Calculated properties

At the DFT-PBEsol level, YLuSi2O7 (C2) (at a pressure of 4.5 GPa) shows a static permittivity of 9.0.
According to DFT-PBE, Al2PAs (R3m) (lattice parameters set to Ga2PAs values) has a static permittivity of 11.0.
According to DFT (r2SCAN), Sr2MgWO6 (strontium magnesium tungstate) (I4/m) has a static permittivity of 21.0.
At the DFT-PBEsol level, half-Heusler HfNiSi (-1.5% (001) biaxial strain) (remark: doubtful) shows a static permittivity of 24.1.
At the DFT-PBEsol level, willemite-II Si3N4 (I-43d) (-1% biaxial strain in the (001) plane) shows a static permittivity of 9.5. Experiment gives unstrained Si3N4 (phase not stated) a static permittivity of 7 (298 K).
At the DFT (LDA) level, rhombohedral potassium niobium oxide (R3m) shows a static permittivity of 73.0. In experiments on KNbO3 (Amm2), the static permittivity is 1000 (single crystal, component paired with r42).
According to DFT-PBE, tetragonal BaC2 (I4/mmm) has a static permittivity of 12.1.
According to DFT-PBEsol, Na3PS4 (I-43m) has a static permittivity of 11.3.
According to DFT-PBEsol, Rb2InAlSe4 (I-42m) has a static permittivity of 8.6.
At the DFT-PBEsol level, BaSrZrTiO6 (F-43m) shows a static permittivity of 177.2.
According to DFT-PBEsol, layered hexagonal scandium mononitride (remark: doubtful) has a static permittivity of 34.6. In experiments on ScN (Fm-3m), the static permittivity is 29.5 (film, spectroscopic ellipsometry).
At the DFT-PBEsol level, ScAl2N3 (P3m1) (-1% (0001) biaxial strain) shows a static permittivity of 10.3.
At the PBE+D3(BJ) level, AgInCl4 (C2/m) (+1.5% equibiaxial strain in (100), other strain components zero) shows a static permittivity of 7.5.
At the DFT-PBEsol level, SiTe2 (silicon ditelluride) (I-42d) (remark: doubtful) shows a static permittivity of 12.4.
According to DFT (LDA), Cs2LiYF6 (Fm-3m) has a static permittivity of 9.0.
At the DFT-PBE level, wurtzite CdTe (P63mc) (-3% biaxial strain in the (0001) plane) (remark: doubtful) shows a static permittivity of 11.9. When unstrained CdTe (zincblende, F-43m) is measured, the static permittivity is 10.2 (300 K).
According to DFT-PBEsol, rock-salt MgS (Fm-3m) (-1.5% uniaxial strain along [001], other dimensions held) has a static permittivity of 14.0. Experiment gives unstrained MgS (rock salt, Fm-3m) a static permittivity of 11.
At the DFT-PBE level, Ga5Sc3N8 (P3m1) (lattice parameters set to Ga5Al3N8 values) shows a static permittivity of 10.8.
At the DFT-PBEsol level, rutile HfO2 (P42/mnm) (-3% uniaxial strain along [100]) shows a static permittivity of 25.9. Experiment gives unstrained HfO2 (phase not stated) a static permittivity of 25 (298 K).
According to PBE+D3(BJ), Mo4Se5Te3 (Pm) (remark: doubtful) has a static permittivity of 16.6.
According to DFT-PBEsol, ScAlN2 (R-3m) has a static permittivity of 31.4.
At the DFT-PBEsol level, tetragonal PTO shows a static permittivity of 77.6. When it is measured, the static permittivity is 200 (tetragonal perovskite, 298 K).
At the DFT-PBEsol level, NaSnN (P63mc) (-3% uniaxial strain along [0001]) shows a static permittivity of 13.3.
According to DFT (r2SCAN), 6H-SiC (P63mc) has a static permittivity of 9.9. Experiment gives SiC (P63mc) a static permittivity of 9.7 (6H, 298 K).
According to DFT-PBE, Li3Sb (lithium antimonide) (Fm-3m) (+2.4% equibiaxial strain in (111), other strain components zero) has a static permittivity of 27.1.
According to DFT-PBE, KYS2 (R-3m) has a static permittivity of 12.4.
According to DFT-PBE, Ge2N2O (Cmc21) has a static permittivity of 7.8.
According to DFT-PBEsol, HfZrO4 (HZO) (P-4m2) (+3% axial strain in the [110] direction) (remark: doubtful) has a static permittivity of 131.0. Experiment gives Hf0.5Zr0.5O2 (alloy) a static permittivity of 61 (10 nm film, 1 kHz, zero bias, oxygen-deficient (0.1 s ozone dose), mixed orthorhombic/tetragonal, small-signal capacitance).
At the DFT-PBEsol level, CaI2 (calcium iodide) (Pnnm) shows a static permittivity of 7.8.
According to DFT-PBEsol, half-Heusler HfCoBi (F-43m) has a static permittivity of 27.9.
According to DFT-PBEsol, Mg3CTe (Pm-3m) (+1.2% (001) biaxial strain) (remark: doubtful) has a static permittivity of 30.3.
At the DFT-PBE level, NaLiTa2O6 (R3) shows a static permittivity of 50.8.